Simulation summary

According to LAK, rock-salt rubidium fluoride (remark: without LO-TO splitting) has a highest phonon wavenumber at q = 0 (without LO–TO splitting) of 172 cm⁻¹. Experimentally, it has a highest zone-centre phonon of 156 cm⁻¹ (far-infrared reflection).
At the revTPSS level, D019 yttrium trialuminide (P63/mmc) shows a cell parameter a of 6.257 Å and a c lattice constant of 4.555 Å. As measured, YAl3 (P63/mmc) has a = 6.299, c = 4.584 Å (hexagonal, low-temperature).